Simulation summary

[AM05] MoS2, neutral S vacancy in a sheet, 36-atom cell, Mo-rich (remark: doubtful: it includes the strain energy of another functional's geometry): ΔE_f = 1.69 eV
[PW91] PdAgCuIn [#156] (remark: doubtful: it includes the strain energy of another functional's geometry): heat of formation = 0.02 eV per atom
[PBE0@PBE] zinc-blende GaN [F-43m]: calculated bandgap = 3.68 eV; vs experimental value: band gap 3.3 eV (cubic)
[GGA-PBE] HfN [#139]: volume per atom = 11.7 Å³ per atom; vs experimental value: HfN (Fm-3m): volume 11.53 Å³/atom (diffraction)
[r²SCAN] stishovite (SiO2), (100) surface, film thickness 10.6 Å (remark: doubtful: it includes the strain energy of another functional's geometry): surface formation energy = 1.38 J/m^2; vs experimental value: SiO2 (amorphous): mean surface energy 0.259 J/m² (296 K, surface in air, HF solution calorimetry)
[GGA-PBEsol] ScInN2 [#156]: shear modulus (VRH average) = 47.16 GPa, VRH-averaged elastic modulus E = 127.2 GPa, c11 = 225.4 GPa, c12 = 124.7 GPa
[PET-OMat-S (machine-learned potential)] WSSe [P-6m2], neutral Se vacancy, 24-atom cell, from the pure elements (remark: doubtful: it includes the strain energy of another functional's geometry): ΔE_f = 2.70 eV
[GGA-PBEsol] Si3C2Ge [#119], (100) surface, film thickness 9.8 Å: electronic DOS in a window of about ±0.2 eV centered on the Fermi energy = 0.135 states/eV per atom